| compound | space group | system | theory | remark | work function [eV] | expt. |
|---|---|---|---|---|---|---|
| rhombohedral InSbSeTe2 | R3m, No. 160 | 2D form, 3 layers thick | revPBE+D3 | doubtful: the k-mesh, or the interpolation on it, may be too coarse | 5.29 | - |
| Co2NiSi6 | I4/mmm | (100) surface, 3.8 Å film | DFT-PBEsol | doubtful: the cell's symmetry or starting geometry may have kept it from a lower structure | 4.80 | - |
| Fe2Ni | - | thin film exposing the (10-10) face, around 10 Å thick, {211} surface in the parent cubic setting, substitutional Ru on the outermost Fe sites | DFT (LDA) | - | 5.02 | - |
| trigonal PdSeTe | P3m1, No. 156 | (11-20) face, t_film = 9.8 Å | DFT-r2SCAN | - | 4.70 | - |
| InSbSe2Te | - | point defect Sn_Sb in a sheet, 25% Sn doping | PBE+D3 | doubtful | 4.91 | - |
| theta-tantalum(III) nitride | - | (11-20) face, t_film = 8.8 Å | DFT-PBEsol | - | 4.50 | TaN (phase not stated): work function 4.3 eV (film, approximate, gate metal) |
| tetragonal GeSiW | I4mm, No. 107 | (100) face, t_film = 4.9 Å | DFT-PBEsol | - | 4.86 | - |
| graphite (carbon) | P63/mmc, No. 194 | 2D form, 1 monolayer | MS2 | doubtful | 4.04 | C (graphene monolayer, P63/mmc): work function 4.63 eV (monolayer, ultraviolet photoelectron spectroscopy) |
| orthorhombic HfSiTa | Fmmm, No. 69 | (110) face, t_film = 6.7 Å | DFT (LDA) | - | 3.94 | - |
| NiAs-type CrTe | P63/mmc | (11-20) surface, 8.2 Å film | DFT-PBEsol | - | 4.34 | - |
| orthorhombic NiPtSi2 | Pmn21, No. 31 | (010) face, t_film = 5.4 Å | DFT-r2SCAN | - | 5.15 | - |
| Hf4AgCu | C2/m | (100) surface, 5.7 Å film | DFT (LDA) | - | 3.47 | - |
| cubic zirconium(III) nitride | - | (001) face, t_film = 13.8 Å | DFT-r2SCAN | - | 2.20 | ZrN (Fm-3m): work function 3.9 eV |
| orthorhombic CHfZr | Pmn21, No. 31 | (100) face, t_film = 8.3 Å | DFT-r2SCAN | - | 3.11 | - |
| BiGeSbTe4 | - | point defect As_Te (next to 3 Bi and 3 Sb) in a sheet, 6.25% As doping | DFT (LDA) | doubtful | 5.37 | - |
| FeB-type titanium monosilicide | Pnma, No. 62 | (001) face, t_film = 7.4 Å | DFT (LDA) | - | 4.28 | - |
| orthorhombic indium(II) selenide (InSe) | Pnnm, No. 58 | (010) face, t_film = 22.1 Å | DFT-r2SCAN | - | 4.31 | InSe (R3m): work function 4.5 eV ((001) face, XPS secondary-electron cutoff) |
| MnP-type chromium(III) phosphide | - | (001) face, t_film = 8.9 Å | DFT-PBE | doubtful | 4.88 | - |
| Ti4Al2CN | P-3m1 | (11-20) surface, 6.1 Å film | DFT-r2SCAN | - | 3.29 | - |
| tetragonal GeMoSi | I4mm, No. 107 | (100) face, t_film = 4.9 Å | DFT-PBE | - | 4.78 | - |
| HfGe2 | Cmcm | (001) surface, 5.6 Å film | vdW-DF | - | 4.07 | - |
| hafnium silicon telluride (HfSiTe) | - | 2D form, biaxially strained in-plane by +0.5% | rev-vdW-DF2 | doubtful | 4.65 | - |
| tetragonal AlCoCu | I4mm, No. 107 | (110) face, t_film = 6.0 Å | DFT-r2SCAN | doubtful | 4.79 | - |
| orthorhombic ordered Hf0.5Ti1.5N | Amm2, No. 38 | (010) face, t_film = 10.4 Å | DFT-PBEsol | - | 3.65 | - |
| VP | - | (10-10) film, about 8 Å thick, with As for the outermost P | DFT-PBE | doubtful | 4.62 | - |
| ordered PtGe0.5Si0.5 | - | thin film exposing the (100) face, ~7 Å thick ({110} of the parent tetragonal lattice), outermost Ge replaced by Ta | PW91 | - | 4.80 | - |
| trigonal AuCuSn2 | P-3m1, No. 164 | (11-20) face, t_film = 4.3 Å | DFT-PBEsol | - | 4.46 | - |
| Fe2Ni3 | - | (100) film, about 7 Å thick ({211} on the underlying cubic axes), with Pd for the outermost Fe | DFT-PBE | - | 4.69 | - |
| rhombohedral MnN2V | R-3m, No. 166 | (11-20) face, t_film = 4.3 Å | DFT-PBE | - | 4.24 | - |
| monoclinic S4SnTi | C2/m, No. 12 | 2D form, 2 layers thick | PBE+D3(BJ) | doubtful | 6.33 | - |
| cubic cadmium(II) selenide (CdSe) | Fm-3m, No. 225 | (001) face, t_film = 11.3 Å | AM05 | - | 4.98 | - |
| Ta2NbSi6 | C222 | (001) surface, 19.7 Å film | DFT-PBEsol | - | 4.25 | - |